DFT results

formula & symmetry & method & remark & result & experiment \\
\hline
Ca$_{2}$CuAg & P2$_{1}$/m & r²SCAN & - & DOS(E$_{F}$) 0.57 per eV per atom & - \\
LiMgCoF$_{6}$ & P4$_{2}$nm & r2SCAN+U & - & effective mass of holes in the c direction 16 m_e & - \\
CaZrIr & P4/nmm & r²SCAN & - & mean atomic volume 24.7 Å³/atom & - \\
Sm$_{3}$Tb$_{5}$N$_{8}$ & R$\bar{3}$m & r2SCAN shifted to the HSE06 gap & 4f levels left out & computed absorption edge offset above E$_{g}$ 0.19 eV; threshold energy for direct absorption of 10 per micrometer 1.06 eV; direct optical absorption coefficient α at λ = 589 nm 23 per μm; photovoltaic efficiency limit of a 0.5 μm film from direct optical transitions 21.4 % & - \\
YRhCu$_{2}$ & I4/mmm & r²SCAN & - & electric field gradient V$_{zz}$ at Y 0.22 ×10²¹ V/m²; Y-site field-gradient asymmetry parameter 0.00; electric field gradient V$_{zz}$ at Rh -18.2 ×10²¹ V/m²; Rh-site field-gradient asymmetry parameter 0.00; electric field gradient V$_{zz}$ at Cu 0.63 ×10²¹ V/m²; Cu-site field-gradient asymmetry parameter 0.00 & - \\
AgMnO$_{2}$ & Cmcm & r2SCAN+U & - & DOS effective mass m$_{d}$* of the conduction band 1.6 m_e; electron effective density of states (Nc) at 300 K 5e+19 cm⁻³; ΔE to next CB (same spin) 0.00 eV; effective mass of holes 2.3 m_e; m*$_{DOS}$,h 2.8 m_e; N$_{v}$ at 300 K 1.2e+20 cm⁻³ & - \\
V$_{2}$RuPt$_{8}$ & C2/m & r²SCAN & - & DOS(E$_{F}$) 0.87 per eV per atom & - \\
Zr$_{3}$Co$_{8}$Cu & R3m & r2SCAN + spin-orbit coupling & - & m$_{orb}$(Cu) for M ∥ c 0.003 μ_B; orbital magnetic moment of copper with spins along the a axis 0.003 μ_B & - \\
CaEuCu$_{2}$Sb$_{2}$ & P$\bar{3}$m1 & r²SCAN & - & DOS(E$_{F}$) 0.14 per eV per atom & - \\
YbIrO3 & Cmcm & HSE06 & - & computed bandgap 1.78 eV & - \\
Fe2NiGa & P4/mmm & r²SCAN & - & net magnetic moment μ 1.39 μ_B/atom & Fe2NiGa (inverse Heusler, Hg2CuTi type, F-43m): saturation moment per atom 1.222 μB (SQUID magnetometry) \\
SrCuAtO$_{6}$ & P312 & r²SCAN & - & effective mass of holes in the a–b plane 10 m_e; effective mass of holes in the c direction 31 m_e & - \\
NiMn$_{2}$O$_{6}$ & P$\bar{3}$1m & r2SCAN+U & - & E$_{f}$ -1.39 eV per atom & - \\
ScZr3 & Pmmn & r²SCAN & - & electron occupation of the 3d subshell per scandium atom 1.8; mean energy of the filled scandium 3d states measured from the Fermi level -1.17 eV; electron occupation of the 4d subshell per zirconium atom 3.1; mean energy of the filled zirconium 4d states measured from the Fermi level -1.26 eV & - \\
Na4HgPt3O8 & C2/m & r²SCAN & - & electron occupation of the 5d subshell per mercury atom 9.9; band center ε_5d − E$_{VBM}$ of occupied Hg states -6.25 eV; electron occupation of the 5d subshell per platinum atom 7.9; band center ε_5d − E$_{VBM}$ of occupied Pt states -3.30 eV; electron occupation of the 2p subshell per oxygen atom 5.0; band center ε_2p − E$_{VBM}$ of occupied O states -3.85 eV & - \\
LiAlP$_{2}$Se$_{6}$ & C2 & r2SCAN+rVV10 & - & computed bandgap 2.32 eV & - \\
Ca$_{2}$ZnRhO$_{5}$ & Cmc2$_{1}$ & r²SCAN & - & DOS(E$_{F}$) 0.16 per eV per atom & - \\
Ba5Os3O15Cl & P63cm & r²SCAN & - & saturation magnetization 0.086 T & - \\
NiRhPd & I4mm & r²SCAN & - & avg. Bader charge (Ni) 0.26 e; avg. Bader charge (Rh) -0.08 e; avg. Bader charge (Pd) -0.18 e & - \\
MgGa$_{3}$ & Pmm2 & r²SCAN & - & ρλ along the worst axis 8.69 ×10⁻¹⁶ Ω m² & - \\
MnNi$_{6}$Ir & P4/mmm & r²SCAN & - & interband ε$_{2}$ at 3 eV 16; interband ε$_{2}$ at 5 eV 5.2 & - \\
Rb$_{2}$Au$_{3}$ & Immm & r²SCAN & - & G 15.8 GPa; modulus of elasticity 41.4 GPa; negative ratio of transverse to axial strain 0.31; D$_{calc}$ 8.68 g/cc; inverse volume compressibility 33.9 GPa; Ranganathan–Ostoja-Starzewski anisotropy index 1.6 & - \\
Hg$_{2}$SiTe$_{4}$ & I$\bar{4}$ & r2SCAN+rVV10 & - & effective mass of holes in the a–b plane 0.47 m_e; effective mass of holes in the c direction 0.50 m_e & - \\
Ca$_{2}$InMoO$_{6}$ & P2$_{1}$/c & r2SCAN+U & - & minimum Mo–O interatomic distance 1.91 angstrom; minimum In–O interatomic distance 2.14 angstrom; minimum Ca–O interatomic distance 2.30 angstrom & - \\